crystal & space group & method & remark & volume [Å³/atom] & experiment \\
\hline
ReGaSi & P4/nmm & r²SCAN & - & 13.6 & - \\
SrLaNSe & Pca21 & r²SCAN & - & 26.7 & - \\
Sc4RuCo & I422 & r²SCAN & - & 19.2 & - \\
Ti4TaV3N4 & I4mm & r²SCAN & - & 11.5 & - \\
Sc$_4$VFe$_3$O$_{12}$ & No. 2 & GGA-PBEsol & doubtful & 9.3 & - \\
Cu$_2$CdSiS$_3$Se & No. 8 & GGA-PBEsol & - & 19.4 & - \\
Ru$_3$Rh$_2$CoAl$_6$ & No. 71 & r2SCAN+rVV10 & - & 12.8 & - \\
T-YTaO$_4$ & - & HSE & - & 12.3 & YTaO4 (P2/c): volume = 12.21 Å³/atom (diffraction) \\
Eu$_2$PBr & No. 166 & MACE-MPA-0 (machine-learned potential) & - & 29.6 & volume = 30.39 Å³/atom (diffraction) \\
ordered In$_{0.25}$Ga$_{0.75}$As$_{0.5}$P$_{0.5}$ & No. 25 & WC & - & 22.9 & - \\
ordered Cd$_{0.5}$Hg$_{0.5}$Ge$_{0.5}$Si$_{0.5}$P$_2$ & No. 82 & LDA & - & 21.0 & - \\
Mg$_4$Zn$_3$NiO$_8$ & No. 156 & SevenNet-0 (machine-learned potential) & - & 12.2 & - \\
BeGeN$_2$ & No. 122 & r²SCAN & - & 9.2 & - \\
PdGa$_3$ & No. 63 & PET-MAD-S 1.6 (machine-learned potential) & - & 16.4 & - \\
HfRe2S3Se2Te & Cm & r2SCAN+rVV10 & - & 20.7 & - \\
Si$_4$CSn$_3$ & No. 8 & MACE-MPA-0 (machine-learned potential) & - & 21.2 & - \\
LaYSi$_2$O$_7$ & No. 5 & MACE-MPA-0 (machine-learned potential) & - & 14.1 & - \\
WCo3 & Pmmn & MACE-MPA-0 (machine-learned potential) & - & 11.6 & WCo3 (P63/mmc): volume = 11.69 Å³/atom (diffraction) \\
CrPd$_3$ & No. 221 & r²SCAN & - & 14.7 & - \\
TaWS$_4$ & No. 51 & r2SCAN+rVV10 & - & 18.8 & - \\
CdBeZnHgTe$_4$ & No. 82 & HSE & - & 29.9 & - \\
Sb$_2$AsS$_2$ & No. 12 & r2SCAN+D3(BJ) & - & 24.4 & volume = 24.04 Å³/atom (diffraction) \\
Zr$_3$Co$_2$Cu & No. 123 & GGA-PBEsol & - & 15.8 & - \\
RbLiSnCl$_6$ & No. 149 & GGA-PBEsol & - & 29.5 & - \\